We ran GGA-PBEsol on AuCu4Ag [F-43m] and found that its compression modulus is 154 GPa. We ran r2SCAN meta-GGA on Ca₆S₅Se [C2/m] (ε_[100] = -2%, uniaxial) and found that its cell parameter a is 6.886 Å, its b is 12.22 Å, its c-axis lattice parameter is 7.056 Å, its volumetric mass density is 2.843 g/cc, its mean NN distance is 2.827 Å and its smallest first-neighbour distance of calcium is 2.796 Å. When PdO₂F [C222₁] is calculated with SevenNet-0 (machine-learned potential), the enthalpy of formation is -0.52 eV per atom. When Zr₂Ni₂AlSb [I4̄2d] is calculated with GAM (remark: doubtful), the effective mass of electrons is 0.55 mₑ. We ran r2SCAN+D3(BJ) on AgCu₅ [P4/mmm] (at p = 20 GPa) and found that its average DOS within approximately ±0.2 eV of the Fermi level is 0.264 states/eV per atom. When YCoAl₂ [Cmcm] is calculated with HSE06 hybrid DFT (remark: doubtful: it includes the strain energy of another functional's geometry), the enthalpy of formation is -0.43 eV per atom. When WHfVO₆ [P312] is calculated with r2SCAN meta-GGA (remark: not the ground state), the elastic constant C44 is 172.1 GPa, the highest spin moment of any atom is 2.017 μB, the ν_VRH is 0.275, the isotropic aggregate VP is 6.813 km/s, the isotropic aggregate VS is 3.798 km/s and the Debye temperature (elastic) is 565.1 K. We ran rVV10 on TlSnF₃ [R3̄] and found that its Debye temperature (elastic) is 97.74 K. We ran HSE06 hybrid DFT on Ga₂AsN [Pmc2₁] and found that its calculated band gap is 0.00 eV. We ran GGA-PBEsol on La2Rh3Ni [R-3m] and found that its elastic constant C33 is 228.0 GPa, its elastic constant C44 is 34.96 GPa, its ν_VRH is 0.360, its isotropic aggregate VP is 4.492 km/s, its isotropic aggregate VS is 2.103 km/s and its Debye temperature (elastic) is 271.5 K. When CsHBrI [Pm] is calculated with GGA-PBEsol, the lowest zone-center optical phonon frequency (negative if imaginary) is 26.35 cm^-1, the orientationally averaged electronic relative permittivity εr,∞ is 2.947 and the polarization-averaged long-wavelength refractive index is 1.717. We ran HSE06+D3(BJ) on ZrTiSe₂Te₂ [P3m1] and found that its calculated band gap is 0.00 eV. We ran rVV10 on CoPb₂I₆ [C2/m] and found that its lowest zone-center optical phonon frequency (negative if imaginary) is 13.01 cm^-1. When Zr₂TiCo₆Sn₃ [Immm] is calculated with PBEsol+DMFT, the highest long-lived on-site d-electron moment in the paramagnetic (PM) phase is 0.599 μB, the max. instantaneous d moment is 1.586 μB and the quasiparticle mass renormalization is 2.144. When VB (Cmcm) is measured, the volume is 9.43 Å³/atom (diffraction). When VB [Pnma] is calculated with r2SCAN+rVV10, the atomic volume is 9.0 Å3/atom. We ran PET-OMat-S+D3(BJ) (machine-learned potential) on GaSbSe4 [P-42c] and found that its compression modulus is 15 GPa. When La₂Pt₄ZnAg₃ [C222] is calculated with PET-MAD-S 1.6 (machine-learned potential), the isotropic aggregate VS is 1.467 km/s and the Debye temperature (elastic) is 180.6 K. When InGa₂AlO₆ [R3̄] (-0.75% equibiaxial strain in (0001)) is calculated with r2SCAN meta-GGA, the atomic volume is 10.4 Å3/atom. We ran PBEsol+DMFT on LuRhH₆ [R3̄m] (fixed LaRhH₆ cell) and found that its highest long-lived on-site d-electron moment in the paramagnetic (PM) phase is 0.000 μB and its max. instantaneous d moment is 1.128 μB. We ran r2SCAN+D3(BJ) on TiS₃ [Cmcm] and found that its lowest zone-center optical phonon frequency (negative if imaginary) is 71.02 cm^-1. Experimentally, ZnSnP2 (chalcopyrite, I-42d) has a band gap of 1.45 eV (300 K, direct, undoped). We ran HSE06 hybrid DFT on ZnSnP₂ [P4̄m2] (+2% equibiaxial strain in (001)) and found that its calculated band gap is 1.19 eV. We ran PBE0-1/3 on In₃GaSb₄ [I4̄2m] and found that its calculated band gap is 1.43 eV. When Zn₅S₄Te [I4̄m2] is calculated with r2SCAN meta-GGA (remark: without LO-TO splitting), the highest Γ-point phonon frequency is 321 cm^-1. We ran HSEsol on GeAs₂Te₄ [R3̄m] and found that its calculated direct gap Eg,dir is 0.497 eV. We ran PET-OMat-S (machine-learned potential) on NiPt₂Co [P4/mmm] and found that its atomic volume is 13.4 Å3/atom. We ran GGA-PBEsol on MgSc₂GeO₆ [R3] (fixed MgSc₂SnO₆ cell) and found that its lowest zone-center optical phonon frequency (negative if imaginary) is 162.4 cm^-1, its orientationally averaged electronic relative permittivity εr,∞ is 4.417, its polarization-averaged long-wavelength refractive index is 2.102 and its birefringence Δn (ne − no) is -0.044. We ran r2SCAN meta-GGA on stannite Cu₂ZnGeSe₄ (sheared by +3.6% between the [001] and [100] axes) and found that its mean NN distance is 2.399 Å, its smallest first-neighbour distance of selenium is 2.387 Å and its longest Se bond length in the first coordination shell is 2.486 Å. We ran HLE16 on SnPb3O4 [I4mm] and found that its calculated band gap is 2.42 eV. When K₂Zn₂PAs [P6̄m2] is calculated with PET-OMat-S (machine-learned potential) (remark: without LO-TO splitting), the highest Γ-point phonon frequency is 274 cm^-1. When YNi₄Si [Cmmm] is calculated with r2SCAN meta-GGA, the resistivity ρ at 300 K is 14.9 micro-ohm cm. When MgYZn₂In [I4̄m2] is calculated with r2SCAN+SOC, the enthalpy of formation is -0.38 eV per atom. When K₂MgTe₂ [Ibam] (fixed K₂CdTe₂ cell) is calculated with r2SCAN meta-GGA, the lowest zone-center optical phonon frequency (negative if imaginary) is 45.03 cm^-1, the orientationally averaged electronic relative permittivity εr,∞ is 3.906 and the polarization-averaged long-wavelength refractive index is 1.976.